First-principles data

Crystal  Symmetry  Case  lab value  Functional  Remark  Result
PNO  I2₁2₁2₁, orthorhombic  uniaxial strain ε = -0.8% along [100]  -  r2SCAN meta-GGA  without LO-TO splitting  highest optical phonon frequency at Γ 1280 cm-1
Sc₆Bi₂SbS₃  C2/m, monoclinic  ε = +1.6% along [010], all other strain components zero  -  HISS  -  density of states N(E) averaged over approximately EF ± 0.4 eV 0.363 states/eV per atom; E_strained − E_unstrained 2.445 meV/atom; uniaxial normal stress (compression negative) 2.187 GPa
Cd3ZnS4  P3m1  -  -  r2SCAN meta-GGA  without LO-TO splitting  highest optical phonon frequency at Γ 325 cm-1
BaLaRu₂Ge₂  P4mm, tetragonal  -  -  BEEF-vdW  -  atomic volume 25.0 Å³/atom
ZnAl2GeN4  I-42m  -  -  r2SCAN+SOC  -  ΔEf -0.97 eV per atom
ordered Ba₀.₅Sr₀.₅Ga  P4/mmm, tetragonal  -  -  DFT-LDA  -  ΔEf -0.44 eV per atom
Ca₃AlGaAs₄  C2, monoclinic  -  -  DFT (PBEsol)  -  ΔEf -0.91 eV per atom
TiRh₅  Cmmm, orthorhombic  P = 15 GPa  -  DFT (PBEsol)  -  lowest optical phonon frequency at Γ (imaginary shown as negative) 160.8 cm-1
TiSiC₂  P6₃mc, hexagonal  -  -  HSE06 hybrid DFT  -  theoretical bandgap 1.69 eV
rock-salt NaCl  Fm-3m  -  volume = 22.19 Å³/atom (diffraction)  r2SCAN meta-GGA  -  atomic volume 21.8 Å³/atom
NbNiGe  P6₃mc, hexagonal  -  -  PET-OMat-S (machine-learned potential)  -  VRH shear modulus G 77.82 GPa; Hill-averaged Young's modulus 202.1 GPa; elastic stiffness c11 278.7 GPa; elastic stiffness c12 125.9 GPa; elastic stiffness c13 118.7 GPa; elastic stiffness c33 226.3 GPa
ordered W₂.₅Mo₀.₅Al  P-4m2, tetragonal  -  -  PET-OMAD-S (machine-learned potential)  -  ΔEf -0.07 eV per atom
FeSi-type PdGa  -  using the PdAl cell parameters  -  DFT (PBEsol)  -  density of states N(E) averaged over approximately EF ± 0.2 eV 0.263 states/eV per atom
Zr₂N₂Se  P-3m1, trigonal  -  -  DFT (PBEsol)  without LO-TO splitting  highest optical phonon frequency at Γ 573 cm-1
NbRu  P4/nmm, tetragonal  -  -  SOGGA11  -  density of states N(E) averaged over approximately EF ± 0.2 eV 0.993 states/eV per atom; Fermi velocity averaged over the Fermi surface 3.111 10⁵ m/s
Cs₂NaInI₄  P2/m, monoclinic  -  -  r2SCAN meta-GGA  -  atomic volume 47.9 Å³/atom